{"formula": "monoclinic Pb₄Te₂Br₃Cl", "sg": "Cm", "xc": "hybrid DFT (HSE06)", "theoretical band gap [eV]": 2.28}
{"formula": "monoclinic Br", "sg": "P2₁/c", "experiment": "Br (Cmce): volume = 32.57 Å³/atom (123 K, diffraction)", "xc": "HSE06+D3(BJ)", "cell volume per atom [Å3/atom]": 32.1}
{"formula": "cubic ScZrRuPt", "sg": "F-43m", "case": "biaxial ε_∥ = +2%, (001) plane", "xc": "MS2", "DOS within ~0.2 eV of E_F [states/eV per atom]": 0.629, "mean carrier speed at the Fermi energy [10⁵ m/s]": 4.778, "average in-plane stress (σ_xx + σ_yy)/2 (tensile > 0) [GPa]": 1.646}
{"formula": "monoclinic GaCl", "sg": "C2/m", "xc": "r²SCAN+D3(BJ)", "lowest q = 0 optical phonon frequency ν_opt (minus sign if imaginary) [cm-1]": 59.48}
{"formula": "tetragonal PbCd₄Se₅", "sg": "I-4", "xc": "hybrid DFT (HSE06)", "theoretical band gap [eV]": 2.10}
{"formula": "orthorhombic Zr₂PtRuSi₂", "sg": "Pmn2₁", "xc": "DFT (r2SCAN)", "formation energy per atom [eV atom⁻¹]": -1.12}
{"formula": "trigonal Ta₂CuCS₂", "sg": "P3m1", "xc": "hybrid DFT (HSE06)", "theoretical band gap [eV]": 0.00}
{"formula": "tetragonal Rh₃Pt₃Au₂Zn₄", "sg": "I4/mmm", "case": "uniaxial strain ∥ [001]: -0.8%", "xc": "DFT (PBEsol)", "DOS within ~0.4 eV of E_F [states/eV per atom]": 0.719, "energy relative to the unstrained structure [meV per atom]": 0.168, "uniaxial stress σ (positive in tension) [GPa]": -0.386}
{"formula": "orthorhombic TaNi₅", "sg": "Cmmm", "xc": "hybrid DFT (HSE06)", "theoretical band gap [eV]": 0.00}
{"formula": "K4Pd2Te3Se", "sg": "Cm", "xc": "hybrid DFT (HSE06)", "remark": "doubtful: it includes the strain energy of another functional's geometry", "enthalpy of mixing ΔH_mix from the Immm end members K₂PdSe₂ and K₂PdTe₂ [meV per atom]": 9.451}
{"formula": "monoclinic Mg₂CdN₂", "sg": "C2/m", "xc": "DFT (r2SCAN)", "cell volume per atom [Å3/atom]": 14.5}
{"formula": "monoclinic Fr₄Ag₃AuS₄", "sg": "C2/m", "xc": "HISS+SOC", "remark": "doubtful: it includes the strain energy of another functional's geometry", "enthalpy of mixing ΔH_mix from the Cmcm end members FrAgS and FrAuS [meV per atom]": -0.894}